{"formula": "monoclinic silver indium sulfide", "sg": "C2/m, #12", "measured": "AgInS2 (chalcopyrite, I-42d): density = 5 g/cm³ (X-ray)", "xc": "DFT (r2SCAN)", "lattice constant a [Å]": 6.670, "lattice constant b [Å]": 3.852, "lattice constant c [Å]": 7.808, "density [g/cm³]": 4.956, "mean distance to the nearest neighbour [Å]": 2.417, "mean distance from In to its 6 nearest neighbours [Å]": 2.624}
{"formula": "VNi5", "sg": "P-62m", "xc": "DFT (r2SCAN)", "lattice constant a [Å]": 4.304, "lattice constant c [Å]": 4.001, "density [g/cm³]": 8.909, "mean distance to the nearest neighbour [Å]": 2.457}
{"formula": "trigonal HfP2O6F2", "sg": "P-3m1, #164", "xc": "HSE06+D3", "lattice constant a [Å]": 5.403, "density [g/cm³]": 4.070, "mean distance to the nearest neighbour [Å]": 1.558}
{"formula": "monoclinic Ga4Co6VMn", "sg": "C2/m, #12", "xc": "DFT (PBEsol)", "lattice constant a [Å]": 8.030, "lattice constant b [Å]": 5.698, "lattice constant c [Å]": 6.325, "density [g/cm³]": 8.946, "mean distance to the nearest neighbour [Å]": 2.423, "β of the conventional cell [°]": 108.7}
{"formula": "15R-zinc sulfide", "case": "+0.8% biaxial strain in the (0001) plane", "measured": "unstrained ZnS (15-layer polytype, R3m): a = 3.83, c = 46.88 Å (single crystal, single-crystal X-ray diffraction); unstrained ZnS (β, hexagonal 6mm, P63mc): density = 4.1 g/cm³ (single crystal)", "xc": "DFT (r2SCAN)", "lattice constant a [Å]": 3.837, "lattice constant c [Å]": 46.58, "density [g/cm³]": 4.085, "mean distance to the nearest neighbour [Å]": 2.340, "shortest distance from S to its first shell of neighbours [Å]": 2.336, "longest distance from S to its first shell of neighbours [Å]": 2.345}
{"formula": "orthorhombic IrRuY", "sg": "Imma, #74", "case": "-3% biaxial strain in the (001) plane", "xc": "DFT (r2SCAN)", "lattice constant a [Å]": 5.006, "lattice constant b [Å]": 5.241, "lattice constant c [Å]": 7.955, "density [g/cm³]": 12.16, "mean distance to the nearest neighbour [Å]": 2.705, "shortest distance from Ir to its first shell of neighbours [Å]": 2.620}
{"formula": "monoclinic PtSeSO8", "sg": "Cm, #8", "case": "-0.8% biaxial strain in the (010) plane", "xc": "r²SCAN+D3(BJ)", "lattice constant a [Å]": 9.686, "lattice constant b [Å]": 6.801, "lattice constant c [Å]": 4.616, "density [g/cm³]": 4.830, "mean distance to the nearest neighbour [Å]": 1.606, "shortest distance from O to its first shell of neighbours [Å]": 1.416}
{"formula": "CaF2", "sg": "Pnma", "measured": "a = 6.018, b = 3.614, c = 7.023 Å (single crystal, single-crystal X-ray diffraction, on the paper's own axes); CaF2 (Fm-3m): density = 3.18 g/cm³ (natural)", "xc": "DFT (r2SCAN)", "lattice constant a [Å]": 5.937, "lattice constant b [Å]": 3.564, "lattice constant c [Å]": 6.996, "density [g/cm³]": 3.503, "mean distance to the nearest neighbour [Å]": 2.318}